Within HSE06, orthorhombic calcium aluminum fluoride Ca2AlF7 [Pnma, #62] is found to have a computed least direct gap of 9.67 eV.
Within HSE06, tetragonal Cd2GeTe4 [I-4, #82] is found to have a computed least direct gap of 1.29 eV.
Within HSE06, monoclinic lanthanum chromium oxide La2CrO6 [C2/c, #15] is found to have a computed least direct gap of 3.30 eV and a computed band gap with spin-orbit coupling of 3.29 eV. Measurements on it find a band gap of 2.39 eV (powder, diffuse reflectance absorption edge).
Within HSE06, rhombohedral holmium cobalt oxide Ho3CoO6 [R-3, #148] (remark: 4f levels left out) is found to have a computed least direct gap of 4.48 eV.
Within r2SCAN, hexagonal BaGeTeO6 [P-6c2, #188] is found to have a computed least direct gap of 4.18 eV.
Within HSE06, triclinic Mn7(PO4)6 [P-1, #2] is found to have a computed least direct gap of 2.03 eV.
Within HSE06, orthorhombic Cu3TaSe2S2 [Cmm2, #35] is found to have a computed least direct gap of 3.14 eV.
monoclinic CuCo2(PO4)2 [P21/c, #14] was studied in r2SCAN+U, where its computed least direct gap equals 1.51 eV.
triclinic Sn2Ge2O7 [P-1, #2] was studied in HSE06, where its computed least direct gap equals 3.15 eV and its computed band gap with spin-orbit coupling equals 3.14 eV.
Within r2SCAN, rhombohedral magnesium nickel fluoride MgNiF6 [R-3, #148] is found to have a computed least direct gap of 2.13 eV.
Within HSE06, orthorhombic TiGeO4 [Cmmm, #65] is found to have a computed least direct gap of 2.90 eV.
AlSiP3 [Pnma] was studied in HSE06, where its computed least direct gap equals 1.90 eV.
Within HSE06, quadruple perovskite LaMn3Cr4O12 is found to have a computed least direct gap of 3.37 eV.
trigonal ordered CdTe0.5S0.5 [P3m1, #156] was studied in HSE06+D3, where its computed least direct gap equals 0.93 eV, its computed band gap with spin-orbit coupling equals 0.64 eV, its density equals 5.55 g/cm³ and its energy above competing phases equals 53 meV/atom.
Fe9O10 [P-1] was studied in HSE06, where its computed least direct gap equals 1.82 eV, its density equals 5.62 g/cm³ and its energy above competing phases equals 37 meV/atom.
Mn2V3O8 [C2/m] was studied in HSE06, where its computed least direct gap equals 2.02 eV.
triclinic magnesium vanadium oxide Mg8V5O16 [P1, #1] was studied in HSE06, where its computed least direct gap equals 1.47 eV.
Within r2SCAN, tetragonal strontium neodymium gallium oxide SrNdGaO4 [I4mm, #107] (remark: 4f levels left out) is found to have a computed least direct gap of 4.30 eV.
Within HSE06, cubic La-Au-Bi compound La3Au3Bi4 [I-43d, #220] is found to have a computed least direct gap of 0.77 eV and a computed band gap with spin-orbit coupling of 0.46 eV.
Within HSE06, Sr7Mo4O19 [C2/m] is found to have a computed least direct gap of 3.59 eV, a density of 5.48 g/cm³ and an energy above competing phases of 31 meV/atom.
orthorhombic Si2(CN2)N2 [Aea2, #41] was studied in HSE06, where its computed least direct gap equals 5.86 eV, its density equals 2.23 g/cm³ and its energy above competing phases equals 99 meV/atom.
monoclinic nickel(II) niobate [C2/c, #15] was studied in r2SCAN+U, where its computed least direct gap equals 3.58 eV. When NiNb2O6 (columbite-type orthorhombic, Pbcn) is measured, the band gap is 2.2 eV.
monoclinic Ca2Sn2AsP3 [C2, #5] was studied in HSE06, where its computed least direct gap equals 1.83 eV.
Within HSE06, rhombohedral ordered ZnSe0.8S0.2 [R3m, #160] is found to have a computed least direct gap of 2.37 eV, a density of 4.97 g/cm³ and an energy above competing phases of 8 meV/atom. When ZnSe0.8S0.2 (P63mc) is measured, the band gap is 2.84 eV (nanostructure, UV-vis absorption edge).